Computed values

Formula, Symmetry, System, Theory, Remark, Result, measured
monoclinic ZrO2, P21/c, "Cl on O's site, charge +2, spin 1/2, on the O site with 3 Zr at a mean 2.09 Å, about C1 symmetry, nucleus: Zr with 7 O at 2.05 to 2.31 Å, 2.15 Å from the atom with the most spin", PBEsol on HSE06 geometries, this charge is never the stable one; the isotropic part is numerically unsure by about 3 MHz; the isotropic part lacks core polarization, ⁹¹Zr Fermi contact term A_iso 8.47 MHz, -
PF(a) → F(a) + P(a) dissociation step on the Mo(110) facet, -, -, optB88-vdW//rev-vdW-DF2, the same calculation in rev-vdW-DF2 missed its lab check, activation energy from the adsorbed reactant 0.48 eV, -
gaseous InC4H12Sb in the saturated vapor over solid In3(C2H6Sb)3(Me)6 (C2H6Sb has SMILES [CH3][Sb-][CH3]), -, "molecular crystal, space group P21/c, 4 formula units per primitive cell", r²SCAN+rVV10//rev-vdW-DF2, the same calculation in rev-vdW-DF2 missed its lab check on differences between like compounds; melting and decomposition are ignored; a very soft mode may overstate the entropy and pressure, mole fraction at T(P_vap = 1 Torr) 0.0012, -
"o-HfO2 (Pca2₁, polar)", -, "(111) film at +3% biaxial strain, lowest unconstrained path found for polarization reversal in 32 formula units", LDA, not checked against measurements, activation barrier for ferroelectric switching 26.5 meV per formula unit, -
a-Si:H with 10 at.% H (H12Si108 model), -, "reaction Si-H + HF → Si-F + H2 of one molecule with one Si-H bond, at one 1.49 Å bond picked for a low transition state, with the attacked Si bonded to H at 1.49, H at 1.49, Si at 2.30 and Si at 2.30 Å, and the leaving H to Si at 1.49 Å, the 2nd of 2 such", PBE0-D3(BJ) on r²SCAN+rVV10 geometries, "barely checked against measurements; a learned potential made the glass; other bonds change too; some cells of the glass have a lower form; probably about 0.2 eV too low, to judge by coupled cluster on molecules; the highest of 2 saddles", energy of the transition state with respect to the separated reactants (free molecule and glass) 1.17 eV, -
atomic Cu adsorbed on Al-terminated θ-CuAl2(001) precovered with 6.8 CH3 per nm², -, 1.46 nm² cell, rev-vdW-DF2, "the surface itself rearranges; the layer rearranges into a higher form than its reference, and a lower one may exist; an adsorbed atom has sunk below the surface", "d(Cu_ads–Al_surf), shortest 2.35 Å; shortest Cu(adsorbate)–Cu(surface) bond length 2.75 Å", -
a 3-atom Mo cluster on monolayer MoSe2, -, "lowest form found, unreacted with the surface", rev-vdW-DF2, the same calculation in r2SCAN+rVV10 missed its lab check; rests on an intact structure that is metastable against reacting with the surface; the flat form isn't level, "average adatom–adatom binding energy per atom of the cluster, isolated-adatom reference (positive = attractive) 2.12 eV; energy to remove one atom from the cluster as an isolated adatom 2.87 eV; E_form per atom (vs. bulk metal) 3.51 eV; energy released per atom on forming the adsorbed cluster from free gas-phase atoms (positive if exothermic) 3.25 eV", -
a-SiO2 functionalized with OH at 4.1 groups/nm², -, "N atom (in C8H25MoN4; bonded to 2 C and Mo; one of 3 alike) of reacted Mo(NMe2)4 (turned into C8H25MoN4 (with H from the slab, on O)), coverage 0.69 per nm²", r²SCAN on r²SCAN+rVV10 geometries, "one small patch, and a learned potential made the glass; the surface is metastable, as it has a lower form; other products may be lower", "ground-state QTAIM charge of N -1.14 e; Q_Bader of N (final state, incl. core-hole charge) -1.15 e; screening electrons gained by the adsorbate with the core hole (Bader count, which overstates charge transfer) 0.10; full span of initial-state N 1s XPS shifts within the set of like atoms (highest − lowest) 0.29 eV", -
c-BN, -, "Si-for-B substitution, in its lowest form at each charge", HSE06, not checked against measurements, "trace of the relaxation volume tensor for q = -1, EF at the VBM 10.3 Å3; relaxation volume (charge state -1, electron reservoir at the CBM) 9.8 Å3; min. slope of formation energy vs. (001) biaxial tensile strain across orientational variants of the defect, q = -1, EF = VBM -407 meV/%; (dE_f/dε_∥)_max over orientations, (001) biaxial strain, tension positive, q = -1, EF = E_VBM -401 meV/%; strain derivative of the defect formation energy for uniaxial stress along [110] (tensile strain positive), charge state -1, EF at the VBM, minimum over defect orientations -275 meV/%; max. dE_f/dε over orientations (uniaxial stress ∥ [110], tensile ε > 0, q = -1, EF = E_VBM) -130 meV/%", -
polar orthorhombic (Pca21) ZrO2 with Zn on 9.38% of the cation sites and compensating vacancies on 4.69% of the O sites, -, "stress-free, one quasi-random Zr29Zn3O61 cell, uniform polarization reversal through the tetragonal structure", r²SCAN+rVV10, not checked against measurements; the reversed state isn't stable, Eb to reach the tetragonal phase 36.9 meV per formula unit, -
amorphous In-Ga-Zn oxide (In:Ga:Zn = 1:2:1), -, "O atom (bonded to 1 In and 2 Ga; 2.68 Å from the defect) at an O vacancy holding two H (charge 0; as two H on metals; the missing O was bonded to 1 In, 2 Ga and 1 Zn; nearest metals Zn at 1.9 Å, Ga at 2.0 Å, In at 2.2 Å, Ga at 3.0 Å and Ga at 3.2 Å)", LAK on r²SCAN geometries, such values missed their lab check; a learned potential made the glass; includes a lasting rearrangement of the glass, C_Q (e²qQ/h) of ¹⁷O 5.10 MHz, -
the gas-phase dissociative ionization e⁻ + Pt(cod) → Pt⁺ + cod + 2 e⁻, -, "cod: 1,5-cyclooctadiene", r²SCAN-D4//ωB97X-D3(BJ), "not checked against measurements; includes a large, rough spin-orbit shift", thermodynamic threshold (T = 0 K) 11.99 eV, -
"TiO2:Al,Mo (α-PbO2 type, 2 Al_Ti + 1 Mo_Ti per 8 f.u.)", -, "lowest arrangement found, stress-free", LDA, the same calculation in r2SCAN+rVV10 missed its lab check; these methods wrongly put other TiO2 phases below rutile; the α-PbO2-type cell's phonons weren't tested, relative energy (rutile = 0) -54.3 meV per formula unit, -
Al3Sc, Pm-3m, "C interstitial, most stable site, C next to 4 Al and 2 Sc", r²SCAN, -, smallest ħω of the three localized C modes in a rigid host lattice 74 meV; second-lowest of the three local vibrational mode energies of C (host atoms fixed) 74 meV; energy of the highest of the three local vibrational modes of C in a frozen host lattice 74 meV, -
elementary step CNC(CH3)(O)NC* + * → CNC(CH3)NC* + O* on Ni(111), -, -, rev-vdW-DF2, -, "stretched C-O bond length in the TS geometry (bond breaking) 1.76 Å; ν‡ (magnitude of the imaginary frequency, fixed slab) 314 cm⁻¹; net atomic Bader charges summed over the adsorbate in the transition state -1.36 e; ZPE correction to Ea,fwd -0.01 eV", -
ScAg2In, Fm-3m, -, RPBE, -, lattice parameter a 6.885 Å, a = 6.72 Å (diffraction)